Within HSE06+D3(BJ), C5H4N2O3S2 (P-1, No. 2) (-3.6% biaxial (001) strain at constant perpendicular cell length) is found to have a calculated band gap of 2.97 eV. Experiment gives NaBiS2 (alloy, Fm-3m) a band gap of 1.4 eV (nanostructure, optical absorption). sodium bismuth disulfide (NaBiS2) (Cm, No. 8) was studied in r2SCAN meta-GGA, where its calculated band gap equals 1.38 eV. Within r2SCAN meta-GGA, Hf2NbO8Ti (Cm, No. 8) (uniaxial strain ∥ [001]: -2.4%) is found to have a calculated band gap of 0.00 eV. Within DFT (PBEsol), Al5As3Bi3In (P3m1, No. 156) is found to have a calculated band gap of 0.00 eV. Within r2SCAN meta-GGA, AgCaSi2Zn (C2, No. 5) is found to have a calculated band gap of 0.00 eV. C3H6N8 (P-1, No. 2) (at 1 GPa) was studied in r2SCAN+D3(BJ)-ATM, where its calculated band gap equals 4.33 eV. Within DD-r2SCANH+SOC, AlNaS2 (R-3m, No. 166) (at the lattice parameters of AgAlS2) is found to have a calculated band gap of 3.30 eV. Within PBEsol+SOC, HfNi4Si4V (Cmmm, No. 65) (at the lattice parameters of HfZrNi4Si4) is found to have a calculated band gap of 0.00 eV. Within LAK, BaO6RuSb2Sr2 (P3m1, No. 156) (+2% (0001) biaxial strain) is found to have a calculated band gap of 0.00 eV. Within r2SCAN+rVV10, C2PbSn (P3m1, No. 156) is found to have a calculated band gap of 0.00 eV. Within HSE06 hybrid DFT, Ba2Hf2O8Zr (C2/m, No. 12) is found to have a calculated band gap of 5.66 eV. Within DFT (PBEsol), pseudocubic Si3P4 (P-43m) is found to have a calculated band gap of 0.17 eV. Within DFT-LDA, Ba3In2O5Se (P4/mmm, No. 123) is found to have a calculated band gap of 0.26 eV. Measurements on Ag2S4SiZn (Pc) find an optical gap of 3.28 eV. Within r2SCANh, kesterite Ag2S4SiZn is found to have a calculated band gap of 2.75 eV. Within DFT (PBEsol), Al5Cu6Ta (Cmmm, No. 65) (+2.4% biaxial (001) strain at constant perpendicular cell length) is found to have a calculated band gap of 0.00 eV. Within r2SCANh, AsCCuS (R3m, No. 160) is found to have a calculated band gap of 1.03 eV. InTe2 (Cmcm) was studied in MS-B86bl, where its calculated band gap equals 0.00 eV. Within r2SCAN meta-GGA, Pt2Zr (Immm, No. 71) is found to have a calculated band gap of 0.00 eV. Within PBEsol+D3(BJ), BaAu4Bi4 (I4/m) (on the lattice of CaAu4Bi4) is found to have a calculated band gap of 0.00 eV. Within r2SCAN-L, Nb3Ta4 (P6/mmm, No. 191) (at the lattice parameters of Ta4V3) is found to have a calculated band gap of 0.00 eV. VPt2Se3Te3 (Cm) was studied in HSE06 hybrid DFT, where its calculated band gap equals 0.00 eV. Within HSE06 hybrid DFT, CsCu6RbSe4 (Cm, No. 8) is found to have a calculated band gap of 1.10 eV. Within HSE06+D3(BJ), Cu2RhCl6 (R-3) is found to have a calculated band gap of 0.00 eV. Within HSE06 hybrid DFT, Cu2Se2TeTi (Imm2, No. 44) (+3% biaxial (001) strain at constant perpendicular cell length) is found to have a calculated band gap of 1.24 eV.